## Sr2CaSnO [P4/mmm]
DFT-HSE06 results
volume per atom: 26 Å³/atom

## galena (PbS) [Fm-3m], -2% biaxial strain in the (111) plane
DFT (LDA) results
volume per atom: 25 Å³/atom
measured: unstrained PbS (Fm-3m): volume 25.86 Å³/atom (120 K, diffraction)

## BeMg3Te4 [I-42m]
DFT-PBEsol results
volume per atom: 30 Å³/atom

## FeAsSiO [P4mm]
DFT-r2SCAN results
remark: not the ground state
volume per atom: 17 Å³/atom

## In2Se5 [I4/m]
DFT-PBEsol results
volume per atom: 27 Å³/atom

## CaMgAgY [F-43m], under uniaxial strain of +3.6% in the [110] direction
rMS-RPBEl results
volume per atom: 28 Å³/atom

## AgCu2 [I4/mcm]
PET-MAD-S 1.6 (machine-learned potential) results
volume per atom: 15 Å³/atom

## LaPdHgGa2 [F222]
DFT-r2SCAN results
volume per atom: 21 Å³/atom

## SrPb3S4 [R-3m], under uniaxial strain of -1% in the [1-100] direction
DFT-r2SCAN results
volume per atom: 27 Å³/atom

## D019 Ti3Sn [P63/mmc]
DFT-HSE06 results
volume per atom: 18 Å³/atom

## Si3Se4 [Pbam], under uniaxial strain of +0.8% in the [010] direction
DFT-r2SCAN results
volume per atom: 23 Å³/atom

## MgLuAlO4 [Imma], under uniaxial strain of +1% in the [010] direction
DFT-r2SCAN results
volume per atom: 12 Å³/atom

## In3Al3Sb2As4 [P3m1]
DFT-r2SCAN results
volume per atom: 28 Å³/atom

## YSc2InN4 [Pmm2], +2% biaxial strain in the (010) plane
optPBE-vdW results
volume per atom: 13 Å³/atom

## ScZn3GaO6 [R3m]
mBEEF results
volume per atom: 12 Å³/atom

## AgZn3InO5 [P1]
DFT-PBEsol results
volume per atom: 13 Å³/atom